First-principles data

PBE+U run on BaTbCr2O6 in P-1 finished: ΔE_f = -2.84 eV atom⁻¹
DFT-PBEsol run on LiCdPO4 in Pnma, -0.75% uniaxial strain along [100] finished: length of lattice vector a = 10.68 Å, cell parameter along the b axis = 6.306 Å, lattice constant c = 4.800 Å, mass per unit volume = 4.403 g cm⁻³, average nearest-neighbor distance = 1.727 Å, min. O–1NN distance = 1.534 Å
DFT (LDA) run on orthorhombic As1 Fe1 Sb1 in Pmn2₁, orthorhombic finished: volume per atom = 16.7 Å³ per atom
TASK run on sulvanite-type Cu₃TaSe₄ in P4̄3m, cubic, ε_[111] = -1%, uniaxial finished: calculated band-gap energy = 2.04 eV [expt.: unstrained Cu3TaSe4 (P-43m): band gap 2.36 eV (powder, optical measurement)]
DFT-PBEsol run on hexagonal Ca1 In2 in P6₃/mmc, hexagonal, ε_biax = +1.5% in the (101̄0) plane finished: lattice constant c = 7.752 Å, mass per unit volume = 5.582 g cm⁻³, average nearest-neighbor distance = 3.006 Å, min. Ca–1NN distance = 3.215 Å, longest Ca–neighbour distance in the first coordination sphere = 3.876 Å, lattice strain perpendicular to the (101̄0) planes = -0.887 % [expt.: unstrained Ca1 In2 (Ca1 In2 type, P63/mmc): a = 4.9, c = 7.75 Å]
DFT-PBEsol run on In4AsSb3 in Cm, on the lattice of In4PSb3 finished: average nearest-neighbor distance = 2.707 Å, mean distance d_avg of the 4 nearest atoms from the As site = 2.653 Å
DFT-PBE run on cubic SrRuO₃ in Pm3̄m, cubic (remark: doubtful) finished: net spin moment = 0.34 μ_B/atom [expt.: SrRuO3 (orthorhombic perovskite, Pnma): saturation moment per atom 0.28 μB]
DFT-PBEsol run on Sr2RuO4 in Fmmm (remark: doubtful: it relaxed to a cell whose proportions differ from the given one's by over 8%) finished: ΔE_f = -2.23 eV atom⁻¹
revPBE run on monoclinic C4 Mo1 Zr3 in C2/m, monoclinic finished: N(E) within ~0.2 eV of E_F = 0.352 states/eV per atom
DFT-PBE run on LuLaIr6B4 in P6/mmm, -3% uniaxial strain along [0001] (remark: doubtful) finished: energy relative to the unstrained structure = 7.303 meV atom⁻¹
PET-MAD-S 1.6 (machine-learned potential) run on monoclinic Al1 Ga1 N1 P1 in Cm, monoclinic, ε_biax = -1% in the (010) plane finished: volume per atom = 14.8 Å³ per atom
DFT-PBE run on monoclinic Al2 Ga1 N4 Sc1 in Pm, monoclinic, ε_biax = -0.8% in the (001) plane finished: calculated lowest direct band-gap energy E_dir = 3.286 eV
MACE-MPA-0 (machine-learned potential) run on LiAg2Cd in Fm-3m finished: G_Hill = 10.62 GPa, isotropic Young's modulus in the Voigt–Reuss–Hill (VRH) scheme = 29.75 GPa, elastic constant C11 = 50.74 GPa, elastic constant C12 = 49.55 GPa, elastic constant C44 = 32.59 GPa, Hill-averaged Poisson ratio = 0.401
DFT-PBE run on tetragonal N5 Nb1 Ti4 in I4/m, tetragonal, ε_biax = -3% in the (001) plane finished: energy relative to the unstrained structure = 42.03 meV atom⁻¹, half-trace of the in-plane stress tensor (compression negative) = -24.61 GPa
DFT-HSE06 run on perovskite BaSnO₃, ε_[110] = +1.5%, uniaxial finished: calculated band-gap energy = 2.44 eV [expt.: unstrained BaSnO3 (cubic perovskite, Pm-3m): band gap 2.95 eV (single crystal, optical transmission)]
WC run on ordered GeS₀.₅Se₀.₅, ultrathin sheet, biaxial in-plane strain ε = +2% finished: ionization potential = 4.84 eV
r²SCAN+rVV10 run on In7GaTeSe7 in P3m1 finished: length of lattice vector a = 4.025 Å, lattice constant c = 33.76 Å, mass per unit volume = 5.447 g cm⁻³, average nearest-neighbor distance = 2.641 Å
DFT-PBEsol run on orthorhombic Hf2 O8 Ru1 Ti1 in C222, orthorhombic finished: net spin moment = 0.17 μ_B/atom
DFT-PBE run on simple cubic BaBiO₃, R32 phase prior to relaxation finished: ΔE_f = -1.75 eV atom⁻¹
DFT (LDA) run on trigonal Al2 Co1 in P3̄m1, trigonal finished: N(E) within ~0.2 eV of E_F = 0.648 states/eV per atom, spin polarisation in the vicinity of the Fermi level = 0.47 %, highest spin moment of any atom = 0.240 Bohr magnetons
DFT-PBE run on NbSi2C3 in P3m1, -1.2% biaxial strain in the (11-20) plane finished: N(E) within ~0.4 eV of E_F = 0.295 states/eV per atom, energy relative to the unstrained structure = 4.676 meV atom⁻¹, half-trace of the in-plane stress tensor (compression negative) = -5.469 GPa
PBE+D3(BJ) run on beta-GaSe in P63/mmc, -0.75% biaxial strain in the (0001) plane finished: lattice strain perpendicular to the (0001) planes = 0.403 %
Tersoff (force field) run on orthorhombic ordered Si₀.₅Ge₀.₅ in Pmma, orthorhombic (remark: without LO-TO splitting) finished: maximum zone-center phonon frequency (no LO-TO splitting) = 511 cm⁻¹ [expt.: Si0.5Ge0.5 (diamond-type random alloy, Fd-3m): highest zone-centre phonon 490 cm⁻¹ (film, 300 K, Raman scattering)]
DFT-PBEsol run on rhombohedral Al1 Ga2 In1 Sb4 in R3m, rhombohedral, ε_[0001] = -1.5%, uniaxial finished: energy relative to the unstrained structure = 1.877 meV atom⁻¹, uniaxial normal stress (compression negative) = -1.280 GPa
PET-OMat-S (machine-learned potential) run on Ga2Al3P3As2 in R3m finished: elastic constant C44 = 39.06 GPa
PBE+D3(BJ) run on tetragonal ordered FeSe₀.₂₅Te₀.₇₅ in P4mm, tetragonal finished: length of lattice vector a = 3.576 Å, lattice constant c = 12.26 Å, mass per unit volume = 7.255 g cm⁻³, average nearest-neighbor distance = 2.492 Å
Vashishta (force field) run on 24R-SiC, ε_biax = -0.5% in the (0001) plane finished: energy relative to the unstrained structure = 0.739 meV atom⁻¹, half-trace of the in-plane stress tensor (compression negative) = -2.325 GPa
CHGNet 0.3.0 (machine-learned potential) run on S2 Sn1, ultrathin sheet finished: average in-plane Young's modulus of the sheet = 28.53 N/m
WC run on MoLi7 in Fm-3m finished: N(E) within ~0.2 eV of E_F = 0.475 states/eV per atom, spin polarisation in the vicinity of the Fermi level = -10.48 %, highest spin moment of any atom = 2.512 Bohr magnetons
DFT-PBEsol run on tetragonal Hf1 Se1 Si1 in P4/nmm, tetragonal, ε_biax = -1% in the (001) plane finished: half-trace of the in-plane stress tensor (compression negative) = -2.365 GPa
optB86b-vdW run on orthorhombic C1 Ge2 Nb1 Si2 in Imm2, orthorhombic finished: calculated band-gap energy = 0.00 eV
PBE0@PBE run on Na2AlInSi4O12 in C2 finished: calculated band-gap energy = 6.79 eV